Simulation summary

In experiments on unstrained NaGaSi2O6 (C2/c), the volume is 10.44 Å³/atom (diffraction). Within PET-OMAD-S (machine-learned potential), NaGaSi2O6 in C2/c (+0.75% uniaxial strain along [100]) is found to have a volume of 10.6 Å3/atom.